Simulation summary

crystal; symmetry; system; observed; functional; remark; volume [Å^3/atom]
AsB4PSb2; #156; -; -; DFT-PBEsol; -; 15.2
CrFeHgZn; #99; at 6 GPa; -; SevenNet-0 (machine-learned potential); not the ground state; 14.1
Si4Ti2VZr; #25; at 8 GPa; -; PET-MAD-S 1.6 (machine-learned potential); -; 14.5
LuGaAl2O6; R3; -; -; DFT-PBE; -; 10.2
Bi2CdK2Zn; #187; -; -; DFT-PBEsol; -; 34.7
rock-salt aluminum arsenide; -; -; AlAs (F-43m): volume 22.67 Å³/atom (diffraction); GFN1-xTB (tight binding); -; 16.6
VBr2; P-3m1; -; -; PET-OMat-S+D3(BJ) (machine-learned potential); not the ground state; 24.7
K2NiF4-type O4Sr2Zr; -; +2.4% biaxial strain in the (001) plane; -; DFT-PBE; -; 16.2
wurtzite indium nitride; -; -; volume 15.39 Å³/atom (diffraction); vdW-DF-cx; -; 15.6
CdZn4Se5; I-4m2; +2.4% biaxial strain in the (001) plane; -; DFT (LDA); -; 23.3
La3YFe4O12; Im-3m; -; -; DFT-PBEsol; -; 10.9
Al2Ga2NP3; #1; -; -; DFT-PBE; -; 17.9
δ-WN; P-6m2; +1% biaxial strain in the (0001) plane; unstrained WN (P-6m2): volume 10.23 Å³/atom (diffraction); DFT (LDA); -; 10.0
CuAu-ordered GaAlAs2; P-4m2; -; -; PET-OMat-S (machine-learned potential); -; 23.7
GeO4Si; #65; +2% biaxial strain in the (100) plane; -; rigid-ion Morse (force field); -; 9.1
AlFeO6Sc2; #146; -; -; DFT-PBEsol; -; 10.3
CoNi3Pt2; #8; -; -; DFT-PBEsol; -; 12.2
RuCoAl2; P4/mmm; -; -; DFT-PBEsol; -; 12.3
Na2CO3; C2/m; -1.2% biaxial strain in the (001) plane; unstrained Na2CO3 (C2/m): volume 11.39 Å³/atom (110 K, diffraction); MACE-MPA-0 (machine-learned potential); -; 12.1
AsNa; #123; -; -; PET-OMat-S (machine-learned potential); -; 20.5
AuNiSn2; P-6m2; -; -; PET-OMat-S (machine-learned potential); -; 20.3
Ge3Si5; #25; -; -; GFN1-xTB (tight binding); -; 22.8
PZT 50/50; #87; -; -; DFT (LDA); -; 12.6
GaAl3P2As2; Pmm2; -; -; GFN1-xTB (tight binding); -; 21.8
Ge2Ir3La; #191; -; -; MACE-MPA-0 (machine-learned potential); -; 17.9
GeRu4Si3; #146; -; -; PET-OMat-S (machine-learned potential); -; 13.6
Br3Cl3Rb2Te; #160; -; -; DFT-PBE; -; 34.8
C5Si4Sn; #156; +3% uniaxial strain along [11-20]; -; PET-OMAD-S+D3(BJ) (machine-learned potential); -; 11.4
Al2GaP3; #9; -; -; PET-MAD-S 1.6+D3(BJ) (machine-learned potential); -; 20.1
B7N4P3; #160; +1.5% biaxial strain in the (0001) plane; -; PET-MAD-S 1.6 (machine-learned potential); -; 8.5
CdSnHg2Se4; Pmmm; -1.5% biaxial strain in the (001) plane; -; MACE-MPA-0 (machine-learned potential); -; 24.7
Au2ClSb; #160; -; -; DFT-PBEsol; -; 25.5